First-principles data

Q: What does GW (G₀W₀@PBE) give for rock salt lithium chloride?
A: The calculated Eg^dir is 9.247 eV.
Experiment gives LiCl (Fm-3m) a band gap of 9.4 eV (rock salt, mostly low-temperature values).

Task: estimate the DFT (PBEsol) result for tetragonal barium peroxide [I4/mmm].
Answer: average volume per atom 16 Å³ per atom
In the lab, BaO2 (I4/mmm) shows a volume of 16.33 Å³/atom (diffraction).

Task: estimate the PBEsol on HSE06 bands+SOC result for trigonal ordered Ga₀.₅Al₀.₅N [P3m1] (+1% biaxial strain in the (11-20) plane).
Answer: isotropically averaged electron mobility μe at 300 K 1131 cm²/Vs, mean mobility of electrons parallel to the strained plane at T = 300 K 1110 cm²/Vs, cross-plane electron mobility (normal to the strained plane, 300 K) 1172 cm²/Vs, hole mobility μh at 300 K (averaged over directions) 73.62 cm²/Vs, average hole mobility in the strained plane at 300 K 30.06 cm²/Vs and out-of-plane hole mobility at 300 K (normal to the strain plane) 160.7 cm²/Vs
Measurements on Ga0.5Al0.5N (alloy, P63mc) find an electron mobility of 74 cm²/(V s) (film, 4.4e+18 carriers per cm³, n-type, Si-In co-doped). Measurements on Ga0.5Al0.5N (alloy, wurtzite, P63mc) find a hole mobility of 2.7 cm²/(V s) (film, 2.2e+17 carriers per cm³, p-type, Mg-doped, on AlN/sapphire template).

Task: estimate the HSE06@PBE result for beta-strontium cyanamide [R3̄m] (+1.6% biaxial strain in the (0001) plane).
Answer: calculated Eg^dir 5.294 eV